Computed values

cyanospinel dipotassium tetracyanozincate was studied in AM05, where its C33 equals 22.9 GPa, its C44 equals 4.2 GPa and its C66 equals 4.2 GPa.

rock-salt rubidium chloride was studied in r2SCAN+D4, where its C33 equals 42.4 GPa, its C44 equals 4.7 GPa and its C66 equals 4.7 GPa. As measured, it has a C44 of 4.68 GPa.

zinc-blende GaSb (F-43m) was studied in B3LYP, where its C33 equals 76.5 GPa, its C44 equals 41.0 GPa and its C66 equals 41.0 GPa. In the lab, it shows a C44 of 43.16 GPa (single crystal, 298 K).

triclinic cupric tungstate was studied in r2SCAN+D3, where its C33 equals 205 GPa, its C44 equals 80.1 GPa and its C66 equals 77.6 GPa.